N12-SX run on rhombohedral SnMn2CdO6 (R3) finished: maximum atom-resolved spin moment = 4.470 Bohr magnetons
r²SCAN run on Pt5In (P-62m) finished: phonon resistivity ρ_ph perpendicular to c at T = 300 K = 22.95 μΩ·cm, c-axis electron-phonon resistivity at 300 K = 33.76 μΩ·cm, total EPC strength λ = 0.541, electron mean free path λ (300 K) = 4.947 nm
SevenNet-l3i5+D3(BJ) (machine-learned potential) run on monoclinic Hg2Br3I (Cm) finished: lowest optical-branch frequency at the BZ center (negative for an imaginary mode) = 12.10 cm⁻¹
mBEEF run on rhombohedral BiTlS2 (R-3m) finished: V/N = 27.7 Å³/atom [observed: volume = 26.59 Å³/atom (295 K, diffraction)]
GGA-PBEsol run on monoclinic Au6Sb3Te2Se (Cm) finished: unit-cell parameter a = 7.032 angstrom, cell parameter along the b axis = 12.24 angstrom, c = 6.742 angstrom, crystallographic density D_x = 11.50 g/cm^3, mean NN distance = 2.713 angstrom, conventional unit-cell parameter β = 110.6 degrees
GGA-PBEsol run on B20 RuGe (P2_13) finished: lowest optical-branch frequency at the BZ center (negative for an imaginary mode) = 118.2 cm⁻¹
r²SCAN run on hexagonal PtSrAs (P-6m2) finished: V/N = 23.7 Å³/atom
PET-OMat-S (machine-learned potential) run on YTl2InCl6 (R3) finished: incompressibility = 15 GPa